Computed values

According to PET-MAD-S 1.6 (machine-learned potential), MoCrNi2 [P4/mmm] has a V/N of 12 Å³ per atom. When Si (Fd-3m) is measured, the volume is 20.02 Å³/atom (diffraction). According to SCC-DFTB (tight binding), silicon [C2/m, monoclinic] has a V/N of 21 Å³ per atom. According to GFN1-xTB (tight binding), FeTi2S2Se2 [C2/m] (remark: doubtful: it relaxed to a cell whose proportions differ from the given one's by over 8%) has a V/N of 16 Å³ per atom. At the PBEsol level, Si5C4Ge [P3m1] (at 16 GPa) (remark: doubtful: the cell's symmetry or starting geometry may have kept it from a lower structure) shows a V/N of 11 Å³ per atom.